With DFT (PBE), we obtain for Cs5AgSe3 in P-62m a calculated minimum direct band gap of 1.073 eV.
Calculations on BaCaZr2O6 in I-42m (on the lattice of BaSrZr2O6) with HSE06@PBE yield a calculated minimum direct band gap of 5.485 eV.
With vdW-DF, we obtain for cotunnite-type CaF2 a calculated minimum direct band gap of 7.584 eV. When CaF2 (Fm-3m) is measured, the smallest direct gap is 12.1 eV (far-UV reflectance).
With DFT (PBEsol), we obtain for SnOS in P213 a calculated minimum direct band gap of 0.352 eV.
With GW (G₀W₀@LDA), we obtain for 3C-SiC (under uniaxial strain of +1.2% in the [001] direction) a calculated minimum direct band gap of 5.706 eV. Experimentally, unstrained SiC (3C, F-43m) has a smallest direct gap of 6.0 eV (298 K).
Calculations on TiPtSi in F-43m (under uniaxial strain of +1% in the [001] direction) with GW (G₀W₀@PBEsol) yield a calculated minimum direct band gap of 2.265 eV.
With PBE0@PBE, we obtain for Ga8Te3Se3S2 in Pm a calculated minimum direct band gap of 2.038 eV.
With GW (G₀W₀@PBEsol), we obtain for Tl3SbTe3 in R3m (strained +6.75% in shear between [0001] and [11-20]) a calculated minimum direct band gap of 0.437 eV.